{"compound": "orthorhombic La3Al intermetallic", "space_group": "Pnma, No. 62", "method": "DFT (r2SCAN)", "volume [Å3/atom]": 32}
{"compound": "orthorhombic manganese cobalt antimonide (Mn2CoSb)", "space_group": "Cmcm, No. 63", "method": "DFT (r2SCAN)", "remark": "the magnetic order is undecided", "net magnetic moment μ [μB/atom]": 2.4, "expt.": "Mn2CoSb (F-43m): saturation moment per atom 0.98 μB (polycrystal, 5 K, SQUID)"}
{"compound": "tetragonal lutetium cobalt silicide (LuCo2Si2)", "space_group": "I4/mmm, No. 139", "method": "DFT (r2SCAN)", "volume [Å3/atom]": 14}
{"compound": "tetragonal perovskite RbCdF3", "method": "r2SCAN+rVV10", "density [g/cc]": 5.04, "energy relative to competing phases [meV atom⁻¹]": -14, "cohesive energy E_c [eV atom⁻¹]": 3.71, "expt.": "RbCdF3 (perovskite (cubic), Pm-3m): density 4.971 g/cm³ (298 K, X-ray)"}
{"compound": "orthorhombic potassium palladium bromide (KPd2Br5)", "space_group": "Fdd2, No. 43", "method": "r2SCAN+rVV10", "volume [Å3/atom]": 29}
{"compound": "YPd2", "space_group": "Fd-3m", "method": "DFT (r2SCAN)", "net magnetic moment μ [μB/atom]": 0.0}
{"compound": "TlVCl3", "space_group": "Pnma", "method": "r2SCAN+U+rVV10", "net magnetic moment μ [μB/atom]": 0.0}
{"compound": "ScRhSe", "space_group": "F-43m", "method": "r2SCAN+rVV10", "modulus of rigidity [GPa]": 40, "elastic modulus (E) [GPa]": 109}
{"compound": "monoclinic K5InSn3 intermetallic", "space_group": "P21/m, No. 11", "method": "DFT (r2SCAN)", "formation energy per atom [eV atom⁻¹]": -0.3}
{"compound": "orthorhombic Fr9Mn2O2F9", "space_group": "Imm2, No. 44", "method": "r2SCAN+U", "volume [Å3/atom]": 24}
{"compound": "rhombohedral sodium zinc indium sulfide (NaZn2InS4)", "space_group": "R-3m, No. 166", "method": "DFT (r2SCAN)", "formation energy per atom [eV atom⁻¹]": -1.0}
{"compound": "triclinic magnesium iron fluoride (MgFe2F7)", "space_group": "P1, No. 1", "method": "r2SCAN+U", "formation energy per atom [eV atom⁻¹]": -2.9}
{"compound": "monoclinic Ac2O2(NO3)I", "space_group": "Pc, No. 7", "system": "non-spin-polarized", "method": "r2SCAN+rVV10", "volume [Å3/atom]": 18}
{"compound": "monoclinic MnO(SeO4)", "space_group": "C2/c, No. 15", "method": "r2SCAN+U", "formation energy per atom [eV atom⁻¹]": -1.1}
{"compound": "tetragonal cesium rhodium gold arsenide (CsRhAuAs)", "space_group": "P4/nmm, No. 129", "method": "DFT-PBEsol", "electron-phonon-coupling-weighted log-average phonon energy [meV]": 11.8, "electron–phonon coupling constant times mean square phonon energy [meV²]": 54}
{"compound": "orthorhombic Eu3BO6", "space_group": "Cmc21, No. 36", "method": "DFT (r2SCAN)", "maximum magnetic moment on an individual atom [μB]": 5.96, "magnetic polarization J [T]": 1.62, "energetic preference for ferromagnetism over the lowest-lying alternative ordering [meV per magnetic atom]": 7}
{"compound": "pyrite-type NiS2", "space_group": "Pa-3, No. 205", "system": "double counting: fixed, kelvin: 600", "method": "PBEsol+DMFT at 600 K with a fixed double counting, paramagnetic", "DMFT mass enhancement": 1.9, "coefficient of the T-linear electronic heat capacity per formula unit in DMFT [mJ/(mol K²)]": 8.8, "largest screened local moment along one axis from paramagnetic DMFT [μB]": 0.5, "max. local √⟨m_z²⟩ (DMFT) [μB]": 1.14}
{"compound": "monoclinic Ca5Mo2As4S2", "space_group": "C2/m, No. 12", "method": "DFT (r2SCAN)", "formation energy per atom [eV atom⁻¹]": -1.3}
{"compound": "TiPdSi", "space_group": "Pnma", "method": "DFT (r2SCAN)", "formation energy per atom [eV atom⁻¹]": -0.9}
{"compound": "rock-salt VC", "space_group": "Fm-3m", "method": "DFT-PBE", "modulus of rigidity [GPa]": 214, "elastic modulus (E) [GPa]": 521, "expt.": "shear modulus 163 GPa (polycrystal, 298 K), Young's modulus 430 GPa (polycrystal, ultrasonic)"}
{"compound": "trigonal thulium silver telluride (TmAgTe2)", "space_group": "P3m1, No. 156", "method": "hybrid DFT (HSE06)", "remark": "4f levels left out", "calculated minimum direct band gap [eV]": 2.56}
{"compound": "orthorhombic osmium fluoride (OsF4)", "space_group": "Fdd2, No. 43", "method": "r2SCAN+rVV10", "volume [Å3/atom]": 13}
{"compound": "rhombohedral Lu3CuSiS7", "space_group": "R3, No. 146", "method": "r2SCANh", "volume [Å3/atom]": 22}
{"compound": "Zn2GeS4", "space_group": "I-4", "method": "DFT-PBE", "calculated minimum direct band gap [eV]": 1.81}
{"compound": "cubic thorium lead nitride (Th3PbN)", "space_group": "Pm-3m, No. 221", "method": "DFT (r2SCAN)", "volume [Å3/atom]": 25}
{"compound": "orthorhombic KH4F5", "space_group": "C2221, No. 20", "method": "r2SCAN+rVV10", "formation energy per atom [eV atom⁻¹]": -2.0}
{"compound": "orthorhombic KRh(CN)2", "space_group": "Amm2, No. 38", "method": "DFT-PBEsol", "formation energy per atom [eV atom⁻¹]": -0.1}
{"compound": "LuGeSe3", "space_group": "R-3", "system": "gap: HSE06, wavelength: 589, thickness: 500", "method": "r2SCAN+rVV10 with independent particles and HSE06's gap, where absorption reaches 1 per μm", "remark": "by direct transitions alone, 0.10 eV above the indirect gap", "absorption onset (α = 1 μm⁻¹) [eV]": 2.18}
{"compound": "RbKO", "space_group": "P-62m", "method": "DFT (r2SCAN)", "density [g/cc]": 3.67, "cohesive energy E_c [eV atom⁻¹]": 2.57}
{"compound": "tetragonal barium lanthanum chromium oxide (Ba5La2Cr2O11)", "space_group": "I4/mmm, No. 139", "method": "r2SCAN+U", "volume [Å3/atom]": 16}
{"compound": "Li5Mn3P4", "space_group": "Pban", "method": "DFT (r2SCAN)", "net magnetic moment μ [μB/atom]": 0.0}
{"compound": "KCuF4", "space_group": "Cmc21", "method": "DFT (r2SCAN)", "net magnetic moment μ [μB/atom]": 0.0}